{"compound": "tetragonal U2Co2Sn intermetallic", "space_group": "No. 127", "method": "GGA-PBEsol", "calculated band gap [eV]": 0.00}
{"compound": "cubic Ba3Pd4Zn4 intermetallic", "space_group": "No. 217", "method": "r²SCAN+SOC", "calculated band gap [eV]": 0.00}
{"compound": "rhombohedral AsP", "space_group": "No. 166", "system": "2D form, 1L", "experiment": "bulk P0.5As0.5 (alloy, Cmce): band gap = 0.26 eV (absorption edge from polarised infrared reflection)", "method": "PBEsol+D3", "calculated band gap [eV]": 1.95}
{"compound": "hexagonal CrRh2 intermetallic", "space_group": "No. 194", "system": "(0001) face, 6.4-Å-thick slab", "method": "PBEsol+DMFT", "calculated band gap [eV]": 0.00}
{"compound": "Ca5Ag", "space_group": "P4/mmm", "system": "(110) surface, 5.3 Å film", "method": "HSE06 hybrid DFT", "calculated band gap [eV]": 0.00}
{"compound": "rhombohedral ZnSe (zinc selenide)", "space_group": "No. 160", "system": "(11-20) face, 8.0-Å-thick slab", "experiment": "bulk ZnSe (cubic, F-43m): band gap = 2.67 eV (300 K)", "method": "GGA-PBEsol", "calculated band gap [eV]": 2.04}
{"compound": "Sn6S2SeTe3", "space_group": "C2/m", "system": "(010) surface, 12.9 Å film", "method": "r2SCAN meta-GGA", "calculated band gap [eV]": 0.78}
{"compound": "HoPO4", "space_group": "I41/amd", "system": "(110) surface, 4.9 Å film", "method": "HISS", "calculated band gap [eV]": 6.84}